DFT results

chalcopyrite CdSnAs2
functional: BLYP
lattice constant a: 6.346 Å
unit cell dimension c: 12.464 Å
measured: a = 6.094, c = 11.918 Å (chalcopyrite, x-ray diffraction)

HoFeO3 (space group Pnma)
functional: r²SCAN
remark: 4f moments left out
spin contribution to the Fe magnetic moment: 3.80 Bohr magnetons
measured: ordered moment 4.6 μB (for Fe, neutron diffraction)